Computed values

Within r2SCAN+SOC, Hf₂Cu₂GeSiSb₂ (P4̄m2) is found to have an electronic DOS in a window of about ±0.2 eV centered on the Fermi energy of 0.200 states/eV per atom.
bismuthinite (Bi2S3) (Pnma) (-3% uniaxial strain along [001]) was studied in r2SCAN+D3(BJ), where its effective mass of electrons equals 0.51 m_e. As measured, Bi2S3 (Pnma) has an electron mass of 0.76 m_e (polycrystal, 3.4e+19 carriers per cm³, 295 K).